Computed values

formula & symmetry & case & method & remark & computed minimum direct band gap [eV] & experimental value \\
\hline
chalcopyrite silver gallium ditelluride & - & (110)-plane biaxial strain: -1.5% & HLE17 & - & 0.894 & unstrained AgGaTe2 (chalcopyrite, I-42d): band gap = 1.32 eV (300 K) \\
tetragonal ordered Ga0.2Al0.8N & I4/m, #87 & - & r²SCAN+D4 & - & 4.613 & - \\
AgBS2 & I-42d & - & r2SCAN & - & 2.511 & - \\
trigonal CsYSnCl6 & P312, #149 & (0001)-plane biaxial strain: -0.75% & DD-RSH-CAM & - & 6.593 & - \\
monoclinic ordered BeZn0.5Cd0.5Se2 & Pc, #7 & - & WC & - & 2.030 & - \\
orthorhombic ordered Cd0.25Zn0.75S & Amm2, #38 & - & GW (G₀W₀@r²SCAN) & - & 3.186 & Cd0.25Zn0.75S (alloy, P63mc): band gap = 3.2 eV (film, optical absorption) \\
trigonal ordered In0.25Al0.75As0.25Sb0.75 & P3m1, #156 & - & HSE12 & - & 0.497 & - \\
AuAlS2 & C2/c & -0.75% biaxial strain in the (001) plane & GW (G₀W₀@HSE06) & - & 2.142 & - \\
Pb5Se4Te & R-3m & at 4 GPa & HISS & - & 0.702 & - \\
orthorhombic GaAl2N3 & Imm2, #44 & pressure: 3 GPa & HSE06 & - & 4.651 & GaAl2N3 (alloy, P63mc): band gap = 4.87 eV (film, optical transmittance and reflectance) \\
monoclinic PdSnS4 & C2/m, #12 & - & r²SCAN+rVV10 & - & 1.197 & - \\
orthorhombic MgInAlO4 & Imma, #74 & - & DD-r²SCANH & - & 5.991 & - \\
rhombohedral GeAs2Te4 & R-3m, #166 & - & optB88-vdW & - & 0.292 & - \\
orthorhombic Ag2PbS3 & Cmc21, #36 & - & HSE06 & doubtful: the gap is so narrow that the bands may be crossed or inverted & 0.110 & - \\
HgZn3S4 & Cm & at 2 GPa & r²SCANh & - & 2.302 & - \\
trigonal ordered LaTlS0.5Se1.5 & P3m1, #156 & constrained to the Y2Tl2SSe3 lattice & HSE06 & - & 2.487 & - \\
β-trisilicon tetranitride & - & [0001], [1-100] shear strain component = +3.38% & DD-RSH-CAM & - & 7.236 & unstrained Si3N4 (γ, spinel, Fd-3m): band gap = 5.05 eV \\
tetragonal Sc2ZnGeN4 & I-4, #82 & (110)-plane biaxial strain: +0.8% & r²SCAN+D3(BJ)-ATM & - & 3.280 & - \\
NaLiCdO2 & P3m1 & +3% biaxial strain in the (11-20) plane, other dimensions held & PBEsol & - & 0.819 & - \\
monoclinic In2Al2N3P & Cm, #8 & [001] axis strained uniaxially by +0.5% & r²SCAN+D3(BJ)-ATM & doubtful: the gap is so narrow that the bands may be crossed or inverted & 0.085 & - \\
monoclinic ordered MgSiP1.5As0.5 & C2, #5 & - & WC & - & 1.179 & - \\
rhombohedral ordered Ba0.8Sr0.2Te & R-3m, #166 & - & B3PW91 & - & 3.246 & - \\
monoclinic ScYAl2N4 & P2/m, #10 & constrained to the ScInAl2N4 lattice & HSE06 & - & 1.666 & - \\
rhombohedral CsSbTe2 & R-3m, #166 & - & PBEsol & - & 1.193 & - \\
tetragonal ordered LiCl0.5I0.5 & I-42d, #122 & (001)-plane biaxial strain: -1.5% & HSE06 & - & 5.559 & - \\
trigonal In4Ga2P3As3 & P3m1, #156 & pressure: 2 GPa & GW (G₀W₀@HSE06) & - & 1.140 & - \\
monoclinic ordered AlSi0.25Ge0.75P & Cm, #8 & (001)-plane biaxial strain: -1% & DD-r²SCANH & - & 1.581 & - \\
tetragonal ordered BeS0.5Se0.5 & I-42d, #122 & - & TASK & - & 4.053 & - \\
M'-LuTaO4 & P2/c & - & PBEsol & - & 4.316 & - \\
trigonal silver fulminate (AgNCO) & R-3 & - & r²SCAN+D3(BJ)-ATM & - & 3.342 & - \\
triclinic CaAlGa3O7 & P1, #1 & [010] axis strained uniaxially by +1% & r2SCAN & - & 3.637 & - \\
AlBN2 & Pc & +1% uniaxial strain along [001] & GW (G₀W₀@HSE06) & - & 5.004 & - \\